Calculated properties

DFT (LDA) gives Y6Au4AlGa [I4/mmm] a density of states N(E) averaged over approximately EF ± 0.4 eV of 0.671 states/eV per atom.
r2SCAN+rVV10 predicts that a sheet of CoPtSe4 [P2/m] (2 layers) has a mean nearest-neighbour distance of 2.390 Å, an out-of-plane distance between the outermost atoms of 7.689 Å and a mean spacing of neighbouring layers of 5.067 Å.
hybrid DFT (HSE06) predicts that phosphorus on the sulfur site (site 2 of 2) in AlS3Y4 [Cmmm, No. 65] (1 in every 12 substituted) has a substitution energy of 0.63 eV.
DFT (r2SCAN) gives the (001) Mg4O5V surface [I4/m, No. 87] (film thickness 6.4 Å) (remark: not the ground state) a highest spin moment of any atom of 2.393 μ_B.
PET-OMAD-S (machine-learned potential) predicts that a neutral phosphorus self-interstitial in PPt6Y2 [C2/m, No. 12] (pure-element reservoirs, 36-atom supercell) has a formation energy E_f of 1.27 eV.
DFT-PBEsol gives the (101) BaGeNi surface [P4/nmm, No. 129] (film thickness 11.3 Å) an electron work function of 3.22 eV.
hybrid DFT (HSE06) predicts that the (110) As2CdGeRb surface [P-1, No. 2] (film thickness 12.5 Å) has an ionization potential of 3.99 eV.
GW (G0W0@HSE06) gives S3SiSn [R3c, No. 161] a theoretical electronic band gap of 1.78 eV.
DFT (r2SCAN) gives arsenopyrite-type rhodium diantimonide a shortest interatomic distance of 2.603 Å.
DFT-PBEsol gives a neutral vacant copper site (next to 12 Cu) in Cu7In [Fm-3m, No. 225] (32-atom simulation cell, In-rich chemical potentials) a formation energy E_f of 1.34 eV.
TM gives In6LaY [P4/mmm, No. 123] a density of states N(E) averaged over approximately EF ± 0.4 eV of 0.460 states/eV per atom.
DFT (r2SCAN) predicts that the (11-20) HgS3Zn2 surface [R3m, No. 160] (film thickness 3.9 Å) has a theoretical minimum direct band gap of 2.583 eV.
r2SCAN+SOC predicts that a neutral cadmium-on-mercury antisite (next to 1 Se and 3 Te) in Cd4Hg2SeTe5 [P3m1, No. 156] (pure-element reservoirs, 36-atom supercell) (remark: doubtful: it includes the strain energy of another functional's geometry) has a formation energy E_f of -0.74 eV.
DFT (LDA) predicts that the (100) CuGeHfSi surface [P4/nmm, No. 129] (film thickness 11.1 Å) (remark: doubtful: it includes the strain energy of another functional's geometry) has an E_surf of 2.21 J m⁻².
hybrid DFT (HSE06) predicts that the (001) FO3SeY surface [P21/c, No. 14] (film thickness 10.6 Å) has an E_surf of 0.49 J m⁻².
hybrid DFT (HSE06) gives magnesium sulfide (MgS) [Cm, No. 8] a theoretical electronic band gap of 4.54 eV.
TM predicts that bromine on the boron site in B2Nb3 [P4/mbm, No. 127] (1 in every 12 substituted) has a density of states N(E) averaged over approximately EF ± 0.4 eV of 0.326 states/eV per atom.
DFT-PBEsol gives a neutral aluminum-on-molybdenum antisite in Al2Mo [Cmcm, No. 63] (36-atom simulation cell, Al-rich chemical potentials) a formation energy E_f of 0.39 eV.
hybrid DFT (HSE06) predicts that a neutral vacant selenium site (site 2 of 2) in Cu4La4O4SSe3 [P4mm, No. 99] (pure-element reservoirs, 32-atom supercell) has a formation energy E_f of 3.14 eV.
MS-B86bl gives the (11-20) As2TiZr surface [R3m, No. 160] (film thickness 3.7 Å) (remark: doubtful: it includes the strain energy of another functional's geometry) an E_surf of 1.16 J m⁻².
DFT (r2SCAN) predicts that a neutral vacant oxygen site in plutonium(III) oxysulfide (Pu2O2S) [P-3m1, No. 164] (periodic cell with 30 atoms) has a net μ_spin per cell of 62 μ_B and a highest spin moment of any atom of 5.122 μ_B.
PBEsol0 predicts that a neutral S-on-Au antisite in NaAuS2O8 [P21/c] (48-atom cell) (remark: doubtful) has a theoretical maximum bandgap in the neighbourhood of the Fermi energy of 3.248 eV.
hybrid DFT (HSE06) predicts that molybdenum on the scandium site in LaO4Sc2 [I41/amd, No. 141] (1 in every 8 substituted) has a substitution energy of 2.75 eV.
DFT-PBEsol gives aluminum on the tin site in tin monoselenide (SnSe) [I4/m, No. 87] (1 in every 12 substituted) a substitution energy of -0.19 eV.
r2SCAN+SOC gives C2InNb4P [P-6m2, No. 187] a theoretical electronic band gap of 0.00 eV.
In experiments on HfN (Fm-3m), the volume is 11.53 Å³/atom (diffraction). DFT (r2SCAN) gives rock-salt HfN [Fm-3m] a mean atomic volume of 11.6 Å^3/atom.
When undoped Bi2OS2 (tetragonal layered, CeOBiS2 type, P4/nmm) is measured, the band gap is 0.99 eV (powder, diffuse reflectance). r2SCAN+rVV10 predicts that Sb substituting for Bi (4-fold site) in Bi2OS2 [P4/nmm] (25% Sb) (remark: doubtful) has a theoretical maximum bandgap in the neighbourhood of the Fermi energy of 0.840 eV and a theoretical highest occupied to lowest unoccupied eigenvalue gap of 0.840 eV.
MN15-L gives Sb4SiSe7S [R3m] a strong-absorption onset (α = 10 μm⁻¹) of 1.859 eV, a R(589 nm) of 36.69 %, a refractive index n (λ = 589 nm) of 4.006, an extinction coefficient κ (λ = 589 nm) of 0.502, a refractive index n (λ = 193 nm) of 1.227 and an extinction coefficient κ (λ = 193 nm) of 1.817.
hybrid DFT (HSE06) gives a neutral molybdenum-on-hafnium antisite in Hf2MoN6Zr3 [P31m, No. 157] (pure-element reservoirs, 36-atom supercell) (remark: doubtful: it includes the strain energy of another functional's geometry) a formation energy E_f of 3.81 eV.
hybrid DFT (HSE06) predicts that a neutral carbon-on-aluminum antisite (15-fold site) in Al2C2CrTa3 [P3m1, No. 156] (periodic cell with 32 atoms) has a density of states N(E) averaged over approximately EF ± 0.4 eV of 0.328 states/eV per atom.
DFT-PBEsol predicts that iron on the gallium site (site 1 of 3) in AlAs8Ga7 [Fmm2, No. 42] (1 in every 21 substituted) (remark: doubtful: the moment doesn't fit the electron count, so bands are partly filled on this k-mesh) has a net μ_spin per cell of 4 μ_B and a highest spin moment of any atom of 2.976 μ_B.
DFT (r2SCAN) gives Hf2N2O3Ti [Amm2, No. 38] an a of 10.42 Å, a b of 3.934 Å, a c-axis lattice parameter of 10.20 Å, a density ρ of 7.640 g/cm3, a mean nearest-neighbour distance of 2.029 Å and an average distance between Ti and its 6 nearest neighbours of 2.066 Å.